[DFT-HSE06] tetragonal SnCuBaGe₂ (I4mm): electronic density of states near the Fermi level (within about 0.2 eV) = 0.228 states/eV per atom
[DFT-HSE06] Cd5SSe3Te (R3m): theoretical band-gap energy = 0.00 eV
[DFT-HSE06] monoclinic Cd₄Mg₂S₃Se₃ (Cm): ⟨d_NN⟩ (Cd site, 6-fold coordination) = 2.779 Å
[DFT-PBEsol] GaAl5N5P (P3m1) (remark: doubtful): ρ(300 K) = 329.4 μΩ-cm
[DFT-PBEsol] trigonal Al₂In₂PAs₃ (P3m1), (101̄0)-plane biaxial strain: +1.2%: energy relative to the unstrained structure = 2.824 meV per atom, average in-plane stress (tensile positive) = 1.510 GPa
[DFT-PBEsol] cubic GaFeMn₂, (001)-plane biaxial strain: -3% (remark: doubtful): net magnetic moment μ = 0.27 Bohr magnetons per atom [lab value: unstrained GaFeMn2 (tetragonal Heusler (D0_22-type), I4/mmm): saturation moment per atom 0.1775 μB (5 K, magnetometry)]
[DFT-r2SCAN] tetragonal Ru₂TbB₂ (I4/mmm): electronic density of states near the Fermi level (within about 0.2 eV) = 1.216 states/eV per atom, near-E_F spin polarization = -65.68 %, modulus of rigidity (Hill average) = 52.65 GPa, VRH-averaged elastic modulus E = 138.7 GPa, C11 = 260.1 GPa, C12 = 115.9 GPa
[DFT-PBEsol] trigonal WVSe₂Te₂ (P3m1): electronic density of states near the Fermi level (within about 0.2 eV) = 0.252 states/eV per atom, near-E_F spin polarization = -29.01 %, highest spin magnetic moment among all atomic sites = 1.066 μ_B
[r²SCAN+SOC] cubic Heusler GaNi₂Mn: net magnetic moment μ = 1.17 Bohr magnetons per atom [lab value: saturation moment per atom 1.05 μB]
[GLLB-SC] tetragonal B₅N₄P (I4̄): theoretical direct band gap = 5.239 eV
[B1WC] ZnTe (R-3m): theoretical direct band gap = 1.697 eV [lab value: ZnTe (cubic, F-43m): band gap 2.2 eV (298 K)]
[DFT-PBEsol] rhombohedral AlRhSr₂ (R3m): ΔE_f = -0.40 eV per atom
[DFT-PBEsol] rhombohedral KNbO3 (R3m), -2% biaxial strain in the (0001) plane (remark: without LO-TO splitting): highest optical phonon frequency at Γ = 595 cm^-1 [lab value: unstrained KNbO3 (R3m): highest zone-centre phonon 600 cm⁻¹ (A1(TO) frequency)]
[WC] cubic MoMgSrBaO₆ (F4̄3m): theoretical direct band gap = 2.185 eV
[PET-MAD-S 1.6 (machine-learned potential)] rhombohedral boron subphosphide (B₆P) (R3̄m), at 15 GPa: lattice thermal conductivity (κ_xx + κ_yy + κ_zz)/3 at 300 K = 168.9 W/m-K, lattice contribution to the thermal conductivity normal to the c axis at 300 K = 182.2 W/m-K, lattice thermal conductivity in the c direction at 300 K = 142.2 W/m-K, isotopically pure lattice thermal conductivity κ_pure at 300 K, averaged over x, y and z = 189.9 W/m-K [lab value: B6P (R-3m) at ambient pressure: thermal conductivity 0.38 W/(cm K) (polycrystal, 298 K, impure oligocrystalline sample); B6P (boron carbide type, R-3m) at ambient pressure: thermal conductivity 38 W/(m K) (polycrystal, 300 K)]
[DFT-PBEsol] Ta6CSb (R-3): electronic density of states near the Fermi level (within about 0.2 eV) = 0.708 states/eV per atom, modulus of rigidity (Hill average) = 23.55 GPa, VRH-averaged elastic modulus E = 68.06 GPa, C11 = 281.8 GPa, C12 = 180.1 GPa, C13 = 158.7 GPa
[PET-OMAD-S+D3(BJ) (machine-learned potential)] tetragonal Al₂GaSc₂N₅ (I4̄m2): mean atomic volume = 11.8 Å^3/atom
[DFT-PBEsol] Mg2HfZr7Zn2 (I4mm): softest optical mode frequency at q = 0 (negative if unstable) = 72.39 cm^-1
[DFT-HSE06] rhombohedral B₆C (R3̄m) (remark: doubtful): theoretical band-gap energy = 0.24 eV
[DFT-PBEsol] tetragonal PtTl₂IBr₅ (I4mm): hole effective mass (harmonic mean over directions) = 0.759 m_e
[DFT-PBEsol] SrRuRhAs2 (I-4m2): in-plane ρλ product = 19.24 10⁻¹⁶ Ω m², out-of-plane (c-axis) ρλ product = 19.90 10⁻¹⁶ Ω m², Poisson's ratio (Voigt–Reuss–Hill average) = 0.296, speed of sound (longitudinal, polycrystalline) = 4.350 km/s, polycrystalline shear wave velocity = 2.341 km/s, elastic Debye temperature θ_D = 289.8 K
[DFT (LDA)] cubic TiMg₆O₈ (Fm3̄m), +1.5% axial strain in the [001] direction (remark: without LO-TO splitting): highest optical phonon frequency at Γ = 666 cm^-1
[PBEsol0] cubic antiperovskite Mg₃NSb: mean atomic volume = 16.0 Å^3/atom
[DFT (LDA)] rhombohedral AuLaO₂ (R3̄m), (0001)-plane biaxial strain: +1.5% (remark: without LO-TO splitting): highest optical phonon frequency at Γ = 657 cm^-1
[sX-LDA] monoclinic ZnPS₃ (C2/m): theoretical band-gap energy = 2.91 eV [lab value: band gap 3.5 eV]
[PET-MAD-S 1.6+D3(BJ) (machine-learned potential)] monoclinic K₂S₂O₅ (P2₁/m), (001)-plane biaxial strain: -2.25%: softest optical mode frequency at q = 0 (negative if unstable) = 48.89 cm^-1
[DFT-r2SCAN] orthorhombic In₄AuNiCa₂ (Amm2): average distance from Au to its 9 nearest neighbors = 2.935 Å
[DFT-HSE06] tetragonal BiY₂O₂ (I4/mmm), (100)-plane biaxial strain: -2.4%: electronic density of states near the Fermi level (within about 0.2 eV) = 0.107 states/eV per atom, average in-plane stress (tensile positive) = -3.083 GPa
[CAM-B3LYP] orthorhombic BiAuRbCs (Ama2): theoretical band-gap energy = 3.55 eV
[SevenNet-0 (machine-learned potential)] orthorhombic GaTiSi (Cmcm), (001)-plane biaxial strain: +2.4%: mean atomic volume = 15.4 Å^3/atom
[r²SCAN+SOC] Cs2K3NaH4F2 (C2): theoretical band-gap energy = 3.55 eV
[DFT (LDA)] monoclinic CaK₂Cl₄ (C2/m), (010)-plane biaxial strain: +2%: energy relative to the unstrained structure = 2.353 meV per atom, average in-plane stress (tensile positive) = 0.810 GPa